First-principles data

At the LDA level, Cs2NaScCl6 double perovskite in No. 225 (remark: doubtful: the result may have an error that comes from the set-up or the analysis) shows an electron effective mass of 2.01 m₀.

According to r²SCAN, orthorhombic ZrPtSi (zirconium platinum silicide) in No. 62 (uniaxial strain ε = +2% along [001]) has an E(ε) − E(0) of 5.718 meV per atom and an applied uniaxial stress (σ > 0 for tension) of 5.431 GPa.

According to GGA-PBEsol, Ga7P4As3 in R3m has a formation energy of -0.36 eV/atom.

According to r²SCAN, rhombohedral Ag6AsPO8 in No. 146 (-1.5% (10-10) biaxial strain) has a cell volume per atom of 14.0 Å³/atom.

At the r²SCAN level, Ag2CdSnTeS2Se in Cm (+2.4% uniaxial strain along [010], other dimensions held) shows an E(ε) − E(0) of 3.194 meV per atom and an applied uniaxial stress (σ > 0 for tension) of 1.634 GPa.

According to GGA-PBEsol, rhombohedral U-Co compound UCo3 in No. 166 (+3% (0001) biaxial strain) has a cell parameter a of 4.853 Å, a unit-cell edge length c of 23.19 Å, a density ρ of 13.11 g/cm3, an average distance from each atom to its closest neighbor of 2.474 Å, a min. U–1NN distance of 2.766 Å and a d_max from U to its first coordination shell of 3.242 Å. In experiments on unstrained UCo3 (PuNi3 type, R-3m), a = 4.849, c = 24.317 Å (X-ray diffraction).

According to rev-vdW-DF2, trigonal HfPtVS6 (hafnium platinum vanadium sulfide) in No. 163 has a formation energy of -0.98 eV/atom.

According to MACE-MPA-0 (machine-learned potential), tetragonal Ce2NiRh5B2 (cerium nickel rhodium boride) in No. 139 has a second-order elastic constant C44 of 36.52 GPa, a ν (Hill average) of 0.368, a longitudinal wave velocity of the polycrystalline aggregate of 5.035 km s⁻¹, a transverse sound velocity vt of the polycrystalline aggregate of 2.299 km s⁻¹ and a Debye temperature ΘD from the average sound velocity of 314.3 K.

At the r²SCAN level, rhombohedral RuCoSi4 (ruthenium cobalt silicide) in No. 166 (at 20 GPa) shows a cell volume per atom of 12.5 Å³/atom.

At the HSE level, orthorhombic Cr-Os compound CrOs3 in No. 59 shows a theoretical electronic band gap of 0.00 eV.

According to r²SCAN, Al2Ga2S5Se in C2 (-0.75% biaxial strain in the (001) plane) has a reciprocal of the direction-averaged inverse hole effective mass of 0.641 m₀, an E(ε) − E(0) of 1.441 meV per atom and a ⟨σ∥⟩ (tension positive) of -1.635 GPa.

According to GGA-PBEsol, Mg2NiO3 in P-3m1 has a cell volume per atom of 9.2 Å³/atom.

According to r2SCAN+D3(BJ), TaPtSe4 in P2/m (at 1 GPa) has a d_max from Ta to its first coordination shell of 2.598 Å and a volumetric strain of -2.741 %.

At the PET-OMat-S (machine-learned potential) level, Ti2CGe MAX phase shows a cell volume per atom of 13.4 Å³/atom.

At the PET-OMat-S (machine-learned potential) level, orthorhombic Ru-Pt compound Ru4Pt3 in No. 44 shows a cell volume per atom of 14.5 Å³/atom.

According to SG4, monoclinic ordered Al0.5Ga0.5In3N3As in No. 8 has a D(E) averaged from about 0.4 eV below to about 0.4 eV above EF of 0.094 states/eV per atom.

According to r2SCAN+rVV10, hexagonal Co-Mn compound Co3Mn in No. 187 has a theoretical electronic band gap of 0.00 eV.

At the PET-OMAD-S (machine-learned potential) level, tetragonal Cu-Ag-Pd compound Cu3AgPd5 in No. 119 shows a second-order elastic constant C44 of 17.03 GPa, a ν (Hill average) of 0.441, a longitudinal wave velocity of the polycrystalline aggregate of 4.039 km s⁻¹, a transverse sound velocity vt of the polycrystalline aggregate of 1.311 km s⁻¹ and a Debye temperature ΘD from the average sound velocity of 177.2 K.

At the r2SCAN+D3(BJ) level, trigonal ordered ZrPtSe3.5Te0.5 in No. 156 shows a cell volume per atom of 23.9 Å³/atom.

At the Stillinger-Weber (force field) level, orthorhombic Hg6ZnCd5Se4Te8 in No. 42 shows a cell volume per atom of 31.2 Å³/atom.

According to HSE, tetragonal HgNiC4N4S4 in No. 82 has a net spin moment of 0.14 μB per atom.

At the r²SCAN level, Mo3Pt5 in Pmm2 shows a cell volume per atom of 15.3 Å³/atom.

According to r²SCAN, orthorhombic Au-Ag compound AuAg2 in No. 71 has a bulk modulus K of 120 GPa.

At the B1WC level, NiNa2Mn2O6 in R3 shows a theoretical electronic band gap of 3.01 eV.

At the rVV10 level, monoclinic C2H6Zn in No. 14 (at 6 GPa) shows a cell volume per atom of 7.4 Å³/atom.

According to vdW-DF-cx, orthorhombic Co-In compound CoIn2 in No. 70 (at 2.5 GPa) has a D(E) averaged from about 0.4 eV below to about 0.4 eV above EF of 0.915 states/eV per atom.

At the r²SCAN level, trigonal Co-Pd compound Co7Pd2 in No. 162 shows a cell volume per atom of 11.9 Å³/atom.

According to SevenNet-l3i5 (machine-learned potential), rhombohedral Zr2Mo2CrC5 (zirconium molybdenum chromium carbide) in No. 160 has a cell volume per atom of 11.0 Å³/atom.

According to r2SCAN+D4, monoclinic CCl3F3Si in No. 12 has a cell volume per atom of 20.8 Å³/atom. Measurements on CCl3F3Si (C2/m) find a volume of 21.24 Å³/atom (diffraction).

According to HSE, Pd2AuTe6 in P-31m (P-31m order with 33% unlike pairs) (remark: doubtful: it includes the strain energy of another functional's geometry) has a formation energy of -0.26 eV/atom.

According to r²SCAN, ZnF2 in Fm-3m has a theoretical electronic band gap of 4.39 eV. In the lab, ZnF2 (P42/mnm) shows a band gap of 7.0 eV.

At the r²SCAN level, tetragonal Ti-Cr-Mo-Ni compound Ti4CrMoNi2 in No. 123 shows a density ρ of 6.743 g/cm3, an average distance from each atom to its closest neighbor of 2.631 Å, a cell parameter a of 4.333 Å, a unit-cell edge length c of 5.990 Å and an average nearest-neighbor distance at the 8-coordinate Ni site of 2.640 Å.